DFT results

ordered BaSe1.5S0.5 (Pc, #7) / LDA (remark: doubtful) / hole conductivity effective mass (directional harmonic mean) 1.255 m_0
In3As2Sb (Cm, #8) / MACE-MPA-0 (machine-learned potential) / ΔEf -0.2 eV/atom
ordered ZnSe0.25S0.75 (P-43m, #215) / rev-vdW-DF2 / theoretical band gap 1.6 eV
ordered Zr0.5Ti0.5Si2 (C2/m, #12), (110) slab, 3.5 Å thick layer / PBE / electronic density of states near the Fermi level (within about 0.2 eV) 0.839 states/eV per atom
GdPt3, (111) slab, around 9 angstroms thick, outermost gadolinium swapped out for scandium / r²SCAN / workfunction 4.8 eV
CoNiGeSi (P21, #4) / PET-OMat-S (machine-learned potential) / bulk modulus B 173 GPa
InGaPSb (P3m1), (11-20) surface, 8.4 Å film / LDA (remark: doubtful: it includes the strain energy of another functional's geometry) / surface energy 0.4 J m-2
1T-nickel ditelluride, (10-10) slab, 10.0 Å thick layer / PBEsol / electronic density of states near the Fermi level (within about 0.2 eV) 0.545 states/eV per atom
Bi5Sb3 (R3m, #160), Sn substituting for Bi (next to 3 Sb), 20% Sn doping / PBEsol / theoretical energy of the lowest unoccupied state relative to the highest occupied state 0.000 eV
K2WCl6 (Fm-3m) / PBE (remark: doubtful) / electronic density of states near the Fermi level (within about 0.4 eV) 0.776 states/eV per atom
GaAl2BN4 (Fmm2), neutral Ga-on-Al antisite (site 1 of 2), 32-atom cell, from the pure elements / PBE+D3 (remark: doubtful: it includes the strain energy of another functional's geometry) / E_f 1.9 eV
C40 tantalum disilicide (P6222, #180), (0001) slab, 10.9 Å thick layer / PBE / electronic density of states near the Fermi level (within about 0.2 eV) 0.680 states/eV per atom
Ba2NbTiO6 (P4/mmm), Cs substituting for Ba, 1 in 6 / PBE (remark: doubtful) / substitution energy E_sub 2.7 eV
2H-tantalum disulphide, freestanding sheet, 4-layer stack / vdW-DF-cx / workfunction 6.1 eV; vs expt.: TaS2 (P63/mmc): work function 5.6 eV
rock-salt TiN (Fm-3m), (001) surface, 8.5 Å film / PET-MAD-S 1.6 (machine-learned potential) / surface energy 1.3 J m-2
Sc5AlN6 (P2/m, #10), O substituting for N (site 3 of 4), 1 of 12 replaced / r2SCAN+rVV10 / theoretical largest energy gap near the Fermi level 0.704 eV / theoretical energy of the lowest unoccupied state relative to the highest occupied state 0.000 eV
GaBP2 (R3m, #160), (0001) biaxial strain ε = +1.6% (a {111} plane of the underlying cubic structure) / PBE / unit-cell edge length a 3.602 Å / unit cell dimension c 17.64 Å
PtSTe (P3m1, #156), neutral Pt on the S site, supercell of 27 atoms / PBE+D3(BJ) / electronic density of states near the Fermi level (within about 0.4 eV) 0.268 states/eV per atom
4H-zinc monosulfide, neutral Cu interstitial, supercell of 32 atoms, under sulfur-rich conditions / LDA (remark: doubtful: it includes the strain energy of another functional's geometry) / E_f 3.1 eV
RuPdGe2 (P21), (100) surface, 14.7 Å film / PBEsol (remark: doubtful) / workfunction 4.4 eV
AlN (F-43m), (110) surface, 6.2 Å film / MEAM (force field) / surface energy 1.8 J m-2
ordered In0.5Al0.5As0.75Sb0.25 (Amm2, #38) / LDA (remark: doubtful) / cell volume per atom 26 A^3/atom
La3YO6 (Pm), F substituting for O (site 6 of 6), 16.7% F / TPSS / theoretical largest energy gap near the Fermi level 3.176 eV / theoretical energy of the lowest unoccupied state relative to the highest occupied state 0.000 eV
face-centered cubic platinum / PBE / electronic density of states near the Fermi level (within about 0.2 eV) 1.903 states/eV per atom / average Fermi velocity 4.071 10⁵ m/s
SrMgSe2 (P4/mmm, #123) / PBEsol / cell volume per atom 26 A^3/atom
B2 KCl (Pm-3m) / r2SCAN+D4 / theoretical smallest direct gap 6.035 eV; vs expt.: KCl (Fm-3m): band gap 8.5 eV
TiGeSi (C2/c, #15), (001) slab, 6.5 Å thick layer / PBE / surface energy 1.7 J m-2
BiSbTe3 (R3m, #160) / r2SCAN+rVV10 / theoretical smallest direct gap 0.231 eV
AlAs (Pa-3), neutral As-on-Al antisite, 32-atom cell / PBEsol / theoretical energy of the lowest unoccupied state relative to the highest occupied state 0.509 eV
SrCuSb (P63/mmc), (11-20) surface, 4.5 Å film / WC / surface energy 0.9 J m-2
Hf2CO (R-3m, #166) / LDA / electronic density of states near the Fermi level (within about 0.4 eV) 0.278 states/eV per atom
carborundum (I-4m2, #119), B substituting for Si, -1.2% biaxial strain in the (001) plane, 1/16 doping / PBE / substitution energy E_sub 2.2 eV